Calculated properties

AlFeH6Li (space group P6322); HSE06; theoretical band-gap energy: 4.13 eV
AlBe2CuSe4 (space group Pc); HSE06; theoretical min. direct gap: 3.23 eV; mass per unit volume: 4.55 g/cc; decomposition energy (negative if stable): 21 meV/atom
Ba4O9Ta2 (space group P-3m1); PBEsol; theoretical band-gap energy: 3.48 eV
K2Cd(N3)4 (space group I-42m); DD-r2SCANH with spin-orbit coupling; theoretical band-gap energy: 8.01 eV
Co2KSb2 (space group I4/mmm); r2SCAN; formation energy from the elements: -0.02 eV atom⁻¹
Cs2AgCrCl6 (space group R-3m); r2SCAN+U; theoretical band-gap energy: 1.92 eV
CrMnCoSi (space group F-43m); r2SCAN; formation energy from the elements: -0.34 eV atom⁻¹
lithium gallate (space group P41212); r2SCAN; mass per unit volume: 4.05 g/cc; decomposition energy (negative if stable): 17 meV/atom; atomization energy per atom: 4.72 eV atom⁻¹; vs measured: LiGaO2 (orthorhombic, class 2mm, Pna21): density = 4.19 g/cm³
BaO6Os2 (space group P-31m), temperature: 1600; PET-OMat, by classical dynamics at 300 K; linear thermal expansivity at room temperature by molecular dynamics using a universal machine-learned force field: 5.5 ppm/K
Cd2InLiSe4 (space group I-42m); r2SCAN+rVV10; V/N: 27.1 Å³/atom
K3VSnAs4 (space group P21); r2SCAN; B0: 15 GPa
ThPtGe (space group P-62m); r2SCAN; formation energy from the elements: -0.97 eV atom⁻¹
Td-molybdenum ditelluride; r2SCAN+rVV10; formation energy from the elements: -0.29 eV atom⁻¹; vs measured: MoTe2 (P21/m): formation enthalpy = -0.2902 eV/atom (powder, 298.15 K, quoted from O'Hare and Hope)
AlFe5SiV (space group P4/nmm); PBE; V/N: 11.2 Å³/atom
barium thiosilicate (space group P21/m); PBE; mass per unit volume: 3.52 g/cc; atomization energy per atom: 4.58 eV atom⁻¹; vs measured: Ba2SiS4 (orthorhombic, Pnma): density = 3.88 g/cm³ (direct density measurement)
W5MoC6 (space group P-62m); r2SCAN; magnetic moment: 0.00 μB/atom
BaMo3S3 (space group P63/m); r2SCAN; B0: 66 GPa
KAlSiS4 (space group I-4); PBE; formation energy from the elements: -1.01 eV atom⁻¹
BaNi2Si2 (space group Cmcm); r2SCAN+rVV10; magnetic moment: 0.00 μB/atom
CdCsCuSe2 (space group I-4m2); r2SCAN; theoretical min. direct gap: 1.26 eV
CO4Sr2 (space group Pnma); GW (G0W0@r2SCAN); theoretical band-gap energy: 8.41 eV
beryllium telluride (space group R3m); r2SCAN; mass per unit volume: 5.01 g/cc; decomposition energy (negative if stable): -461 meV/atom; atomization energy per atom: 3.50 eV atom⁻¹; vs measured: BeTe (F-43m): cohesive energy = 661 kJ/mol (heats of formation); BeTe (zincblende, F-43m): density = 5.09 g/cm³ (calculated (X-ray) density)
Br4CrTl2 (space group P4/mmm); a test of r2SCAN+U+rVV10's magnetic order (no splitting calculated); HSE06 mean altermagnetic band splitting: 0.000 eV
AlCl5OS (space group P21/m); r2SCAN+D4; magnetic moment: 0.00 μB/atom